Calculations on the hexagonal close-packed zinc (10-10) surface (9.1 Å film) with PBE yield a work function of 4.3 eV. Experiment gives Zn (P63/mmc) a work function of 4.33 eV (polycrystal or average over low-index faces).
With PBEsol, we obtain for the SnCdS2 (110) surface (P4/mmm, No. 123) (5.6 Å film) a work function of 4.1 eV.
Calculations on the palladium (111) surface (11.2 Å film) with optB86b-vdW yield a work function of 5.5 eV. Experimentally, it has a work function of 5.55 eV ((111) face).
With PBE+D3(BJ), we obtain for a sheet of InAlSe2Te (Cm) (2 layers) (remark: doubtful) a work function of 5.3 eV.